First-principles data

Formula & Space group & Case & observed & Functional & Remark & Result \\
\hline
Mo1 O5 Zr1 & C2/c, no. 15 & - & - & vdW-DF & - & calculated maximum gap around the Fermi energy 2.160 eV; calculated highest occupied to lowest unoccupied eigenvalue gap 2.160 eV \\
Be1 S5 Zn4 & R3m, no. 160 & gallium dopant on a zinc site (site 1 of 4), substituted fraction x = 1/12 & - & PBEsol+D3 & doubtful: the moment doesn't fit the electron count, so bands are partly filled on this k-mesh & calculated maximum gap around the Fermi energy 1.761 eV; calculated highest occupied to lowest unoccupied eigenvalue gap 0.000 eV \\
Al4 N1 P3 & Amm2, no. 38 & neutral phosphorus vacancy defect (site 1 of 2), calculated in a cell of 32 atoms & - & LAK & - & calculated maximum gap around the Fermi energy 0.618 eV; calculated highest occupied to lowest unoccupied eigenvalue gap 0.000 eV \\
C1 Cd1 F1 K1 O3 & P$\bar{6}$c2, no. 188 & neutral oxygen vacancy defect, calculated in a cell of 42 atoms & undoped C1 Cd1 F1 K1 O3 (P-6m2): optical gap 5.46 eV (powder, UV-vis diffuse reflectance) & evGW@r2SCAN & - & calculated maximum gap around the Fermi energy 5.731 eV; calculated highest occupied to lowest unoccupied eigenvalue gap 5.731 eV \\
Cl2 I2 Zr1 & P2/c, no. 13 & neutral copper interstitial, calculated in a cell of 30 atoms & - & HSEsol & doubtful: the run may have ended in a false, metastable or unconverged electronic or spin state & calculated maximum gap around the Fermi energy 1.168 eV; maximum site-projected spin moment 0.640 μ_B \\
Ge1 Sb2 Te4 & R3m, no. 160 & tungsten dopant on an antimony site (site 2 of 2), substituted fraction x = 1/8 & - & HSE06 & - & calculated maximum gap around the Fermi energy 0.332 eV; calculated highest occupied to lowest unoccupied eigenvalue gap 0.332 eV; net spin magnetic moment per cell 3 μ_B; maximum site-projected spin moment 2.105 μ_B \\
Rb2BaO2 & C2/m & Na substituting for Ba, 1 in 7 & - & HISS & - & calculated maximum gap around the Fermi energy 0.773 eV; calculated highest occupied to lowest unoccupied eigenvalue gap 0.162 eV; net spin magnetic moment per cell 1 μ_B; maximum site-projected spin moment 0.348 μ_B \\
baddeleyite TiO$_2$ & - & germanium dopant on an oxygen site (3-fold site), x_Ge = 12.5% & undoped TiO2 (phase not stated): band gap 3.0 eV (bulk) & DSH & - & calculated maximum gap around the Fermi energy 1.812 eV; calculated highest occupied to lowest unoccupied eigenvalue gap 1.060 eV \\
Pb4S3Se & Cmmm & - & - & LDA & - & calculated maximum gap around the Fermi energy 0.202 eV; calculated highest occupied to lowest unoccupied eigenvalue gap 0.202 eV \\
Ga1 In6 N7 & I$\bar{4}$m2, no. 119 & - & - & PBE0+SOC & - & calculated maximum gap around the Fermi energy 1.337 eV; calculated highest occupied to lowest unoccupied eigenvalue gap 1.337 eV \\
HfZr2S6 & - & sheet & - & r2SCAN & - & calculated maximum gap around the Fermi energy 1.600 eV; calculated highest occupied to lowest unoccupied eigenvalue gap 1.600 eV \\
HfZr3S6Se2 & P2/m & - & - & GAM & - & calculated maximum gap around the Fermi energy 0.578 eV; calculated highest occupied to lowest unoccupied eigenvalue gap 0.578 eV \\
Cd2HgSTe2 & I-4m2 & neutral Te-on-Cd antisite, 30-atom cell & - & HSE06 & - & calculated maximum gap around the Fermi energy 0.237 eV; calculated highest occupied to lowest unoccupied eigenvalue gap 0.000 eV \\
Pb7 S1 Se4 Te2 & C2/m, no. 12 & neutral lead vacancy defect (site 3 of 4), calculated in a cell of 42 atoms & - & HSE06 & - & calculated maximum gap around the Fermi energy 0.915 eV; calculated highest occupied to lowest unoccupied eigenvalue gap 0.000 eV \\
S1 Te7 W4 & Pm, no. 6 & neutral sulfur-on-tellurium antisite (site 5 of 7), calculated in a cell of 24 atoms & - & evGW0@r2SCAN & - & calculated maximum gap around the Fermi energy 1.031 eV; calculated highest occupied to lowest unoccupied eigenvalue gap 1.031 eV \\
Cs2Pt2NiSe4 & Fmmm & neutral Ni vacancy, 36-atom cell & - & r2SCAN & - & calculated maximum gap around the Fermi energy 0.739 eV; calculated highest occupied to lowest unoccupied eigenvalue gap 0.113 eV \\